First-principles data

Q: What does MACE-MPA-0 (machine-learned potential) give for hexagonal MnB2 [P6/mmm] (under uniaxial strain of +1.2% in the [0001] direction)?
A: The E_strain is 0.662 meV per atom and the uniaxial stress (+ tensile, − compressive) is 2.444 GPa.

Q: What does r2SCAN give for orthorhombic CaAuIn [Pnma] (pressure: 1 GPa)?
A: The calculated electronic band gap is 0.00 eV.

Q: What does PBEsol give for orthorhombic CuCrO4 [Cmcm]?
A: The spin polarization around the Fermi energy is -49.40 % and the maximum local spin moment is 0.574 Bohr magnetons.

Q: What does PBEsol give for cubic SrVO3 [Pm-3m] (remark: doubtful)?
A: The mean atomic volume is 11.2 Å3/atom.
In the lab, SrVO3 (Pm-3m) shows a volume of 11.32 Å³/atom (diffraction).

Task: estimate the PET-OMat-S (machine-learned potential) result for monoclinic FeCr2Te4 [C2/m].
Answer: ΔEf -0.13 eV per atom

Q: What does GAM give for triclinic C10H18Br2N4O2Sn [P-1]?
A: The electron effective mass is 1.76 mₑ.

Task: estimate the PBEsol result for orthorhombic Al4B3P7 [Imm2].
Answer: bulk modulus 110 GPa

Task: estimate the MACE-MPA-0 (machine-learned potential) result for trigonal Nb2Ru3Mo4 [P-3m1].
Answer: Hill shear modulus 62.66 GPa, Young's modulus (Voigt–Reuss–Hill average) 174.2 GPa, elastic tensor component C11 354.4 GPa, elastic tensor component C12 221.8 GPa, elastic tensor component C13 214.5 GPa and elastic tensor component C33 373.4 GPa

Task: estimate the MS2 result for Bi3In3ZrTe8 [R-3m] (remark: doubtful: it includes the strain energy of another functional's geometry).
Answer: ΔEf -0.34 eV per atom

Q: What does r2SCAN+rVV10 give for cubic NaAc2FeS6 [Fm-3m]?
A: The average DOS within approximately ±0.2 eV of the Fermi level is 0.328 states/eV per atom, the spin polarization around the Fermi energy is -60.28 % and the maximum local spin moment is 2.586 Bohr magnetons.

Task: estimate the PBEsol result for orthorhombic Be8ZrTa3 [Fmmm].
Answer: average DOS within approximately ±0.4 eV of the Fermi level 0.374 states/eV per atom, Hill shear modulus 136.3 GPa, Young's modulus (Voigt–Reuss–Hill average) 320.0 GPa, Poisson's ratio from the Hill-averaged bulk and shear moduli 0.173, aggregate compressional wave velocity VP 6.422 km s⁻¹ and polycrystalline transverse sound velocity 4.037 km s⁻¹

Task: estimate the MACE-MPA-0 (machine-learned potential) result for rhombohedral Nb4W2CoNi [R-3m] (-1% biaxial strain parallel to (0001)).
Answer: mean atomic volume 15.7 Å3/atom

Q: What does mBEEF give for triclinic ordered Al0.625Ga0.375P0.5As0.5 [P1] (-4.5% uniaxial deformation along [100], cell otherwise fixed)?
A: The average DOS within approximately ±0.4 eV of the Fermi level is 0.225 states/eV per atom.

Task: estimate the AM05 result for ilmenite-type MgGeO3 [R-3] (-1% uniaxial strain along [1-100]) (remark: doubtful).
Answer: orientationally averaged effective hole mass (harmonic average) 1.727 mₑ

Q: What does PET-MAD-S 1.6 (machine-learned potential) give for orthorhombic TaTiNb5Pd [Immm] (under uniaxial strain of -1.2% in the [100] direction)?
A: The mean atomic volume is 17.4 Å3/atom.

Q: What does rev-vdW-DF2 give for orthorhombic NbIrSi [Pnma]?
A: The average DOS within approximately ±0.4 eV of the Fermi level is 0.395 states/eV per atom.

Q: What does HSE06+D3 give for monoclinic C14H10Br2 [P21/c] (pressure: 1.5 GPa)?
A: The calculated minimum direct band gap is 4.505 eV and the orientationally averaged effective hole mass (harmonic average) is 4.421 mₑ.

Q: What does PBEsol give for rhombohedral Ti5Al2C3 [R-3m] (-2% biaxial strain parallel to (11-20))?
A: The calculated electronic band gap is 0.00 eV.

Q: What does rev-vdW-DF2 give for tetragonal Hf4WMn5 [P4/mmm] (remark: doubtful: it includes the strain energy of another functional's geometry)?
A: The ΔEf is -0.17 eV per atom.

Q: What does PBEsol give for Cd2SnHg3Te6 [Cm] (at 2 GPa)?
A: The average DOS within approximately ±0.4 eV of the Fermi level is 0.354 states/eV per atom.

Q: What does LDA give for VCo3 [P63/mmc] (+3% biaxial strain in the (0001) plane)?
A: The average DOS within approximately ±0.4 eV of the Fermi level is 1.174 states/eV per atom.

Task: estimate the PBEsol result for rhombohedral NaBiAg2Cl6 [R3] (pressure: 6 GPa).
Answer: mean atomic volume 21.2 Å3/atom

Task: estimate the LDA result for orthorhombic SrBeSi [Pnma].
Answer: average DOS within approximately ±0.4 eV of the Fermi level 0.241 states/eV per atom

Task: estimate the HSEsol result for monoclinic Cd6S2SeTe3 [Cm].
Answer: calculated minimum direct band gap 1.117 eV